crystal & symmetry & observed & theory & volume [Å^3/atom] \\
\hline
PdCrO2 & R-3m & - & revPBE & 12 \\
rock salt AsYb & - & volume = 23.12 Å³/atom (diffraction) & revPBE & 25 \\
erbium silicide ErSi & Cmcm & volume = 20.52 Å³/atom (diffraction) & r²SCAN & 21 \\
Co2Al5 intermetallic & P63/mmc & volume = 13.67 Å³/atom (diffraction) & LAK & 14 \\
EuGeKS4 & P21 & volume = 25.33 Å³/atom (167 K, diffraction) & rev-vdW-DF2 & 25 \\
rock salt PbSe & Fm-3m & volume = 28.71 Å³/atom (diffraction) & B3LYP & 31 \\
rock salt LaP & - & volume = 27.18 Å³/atom (diffraction) & PBE+D3 & 27 \\
rock salt CZr & Fm-3m & volume = 12.98 Å³/atom (298 K, diffraction) & BLYP & 13 \\
lutetium nickel carbide LuNiC2 & Amm2 & - & r2SCAN+D4 & 11 \\
NaB3O5 & P21/c & volume = 11.12 Å³/atom (diffraction) & PET-MAD (a learned potential that was trained on r2SCAN), at its own relaxed structure and not DFT's & 11 \\
type-a CuF3K & - & volume = 13.49 Å³/atom (diffraction) & optB86b-vdW & 13 \\
CuF & F-43m & - & BLYP & 15 \\